| Formula | Symmetry | System | observed | Method | Remark | Result |
|---|---|---|---|---|---|---|
| Zn2Ga2Sn | P-3m1 | - | - | r2SCAN+rVV10 | - | electronic DOS in a window of about ±0.2 eV centered on the Fermi energy 0.412 states/eV per atom |
| Al3PAs2 | Imm2 | - | - | GFN1-xTB (tight binding) | - | Debye characteristic temperature from elastic data 367.0 K |
| Li4CaN2 | I41/amd | - | - | PBEsol+D3 | - | electron band mass 0.30 m0 |
| GaAs | P42/mnm | - | GaAs (F-43m): volume = 22.59 Å³/atom (diffraction) | GFN1-xTB (tight binding) | - | volume 25.4 Å³/atom |
| NaTlS | P4/nmm | - | - | rev-vdW-DF2 | - | volume 25.2 Å³/atom |
| Gd3ZrO | P-4m2 | -4.5% uniaxial strain along [001], other dimensions held | - | MACE-MPA-0 (machine-learned potential) | - | max. Γ phonon freq. (computed cell) 421.0 cm^-1; energy difference ΔE with respect to the unstrained lattice 23.06 meV/atom; σ (uniaxial, tension positive) -7.477 GPa |
| BeAlB | F-43m | - | - | DFT (PBEsol) | - | volume 10.1 Å³/atom |
| MgCd3S2Se2 | Fmm2 | - | - | DFT (PBEsol) | - | softest optical mode frequency at q = 0 (negative if unstable) 50.82 cm^-1 |
| HgCd5S4Te2 | R3 | - | - | PET-MAD-S 1.6+D3(BJ) (machine-learned potential) | - | volume 28.0 Å³/atom |
| BeCdGe2P4 | I-4 | - | - | HSE06 hybrid DFT | without LO-TO splitting | ω_max(Γ) 531 cm^-1 |
| Hg4Zn2S3Se3 | P3m1 | - | - | DFT (PBEsol) | - | G_VRH 17.59 GPa; VRH-averaged elastic modulus E 47.93 GPa; elastic constant C11 77.45 GPa; elastic constant C12 46.42 GPa; elastic constant C13 42.99 GPa; elastic constant C33 107.7 GPa |
| Ba2ZnO3 | Immm | - | - | MACE-MPA-0 (machine-learned potential) | - | formation enthalpy -2.01 eV/atom |
| Ti6LiAs2 | P-62m | - | - | mBEEF | - | formation enthalpy -0.44 eV/atom |
| Ba3SiSe2S2O | Cm | - | - | DFT-LDA | doubtful | hole eff. mass (directional harmonic avg.) 0.627 m0 |
| 3R-NbS2 | R3m | -1% biaxial strain in the (0001) plane | - | r2SCAN+D3(BJ) | - | softest optical mode frequency at q = 0 (negative if unstable) 224.3 cm^-1 |
| Cu2Bi2O2SSe | P4mm | uniaxial ε_[001] = +2.4%, ε⊥ = 0 | unstrained BiCuOS0.5Se0.5 (alloy, P4/nmm): band gap = 0.89 eV (infrared diffuse reflectance) | rVV10 | - | calculated smallest direct gap 0.376 eV |
| BaAlGaO4 | Cc | - | - | r2SCAN meta-GGA | - | hole eff. mass (directional harmonic avg.) 1.696 m0; max. Γ phonon freq. (computed cell) 893.1 cm^-1; BaAl2O4–BaGa2O4 mixing energy (Ama2 endmembers as reference) 4.112 meV/atom |
| MnCo2Sn | Fm-3m | [110]–[001] shear strain: +3.38% | - | HSE12s | - | calculated E_gap 0.00 eV |
| H3F2 | P1 | 6 GPa | - | HSE06+D3(BJ) | doubtful: the cell may not be fully relaxed; without LO-TO splitting | ω_max(Γ) 4481 cm^-1 |
| Mg3Zn2Te5 | I-4m2 | +1.5% uniaxial deformation along [001] | - | r2SCAN meta-GGA | without LO-TO splitting | ω_max(Γ) 299 cm^-1 |
| Ga2Al2PAs3 | Amm2 | - | - | B1WC | - | calculated smallest direct gap 1.916 eV |
| LaAuGa2 | R-3m | - | - | HSE06 hybrid DFT | - | elastic constant C13 47.45 GPa; elastic constant C33 96.89 GPa; elastic constant C44 48.00 GPa; Poisson's ratio from the Hill-averaged bulk and shear moduli 0.281; longitudinal wave velocity of the polycrystalline aggregate 3.876 km/s; transverse sound velocity vt of the polycrystalline aggregate 2.139 km/s |
| AgCuTl2S4 | I-42m | - | - | SevenNet-l3i5 (machine-learned potential) | without LO-TO splitting | ω_max(Γ) 267 cm^-1 |
| CdP2 | Pna21 | +2.4% biaxial strain in the (001) plane | unstrained CdP2 (P43212): band gap = 2.02 eV (single crystal, 293 K) | HSE06 hybrid DFT | - | calculated smallest direct gap 2.465 eV; energy difference ΔE with respect to the unstrained lattice 8.662 meV/atom; avg. in-plane stress (+ = tension) 2.417 GPa |
| Zr5Sn3O16 | P1 | - | - | DFT-LDA | - | electron band mass 0.56 m0 |
| RaSrSe2 | R-3m | - | - | DFT (PBEsol) | - | electron band mass 0.40 m0 |
| MgZnCuInS4 | I-4 | - | - | vdW-DF-cx+U | - | calculated E_gap 1.61 eV |
| Ti3MoSi2 | P4/mmm | - | - | DFT-LDA | doubtful: it includes the strain energy of another functional's geometry | formation enthalpy -0.49 eV/atom |
| CuAuMnGeSe4 | I-4 | - | - | DFT-LDA | - | calculated E_gap 0.00 eV |
| SrSn3Te3Se | Amm2 | - | - | LAK | doubtful: it includes the strain energy of another functional's geometry | formation enthalpy -0.60 eV/atom |
| Ta2Si3C4Ge | I-4m2 | -1.5% biaxial strain in the (110) plane | - | r2SCAN meta-GGA | - | electronic DOS in a window of about ±0.2 eV centered on the Fermi energy 0.523 states/eV per atom; energy difference ΔE with respect to the unstrained lattice 4.532 meV/atom; avg. in-plane stress (+ = tension) -3.641 GPa |
| Mn6GaSn2Si3 | Cmmm | - | - | DFT (PBEsol) | - | magnetic moment 0.76 μB per atom |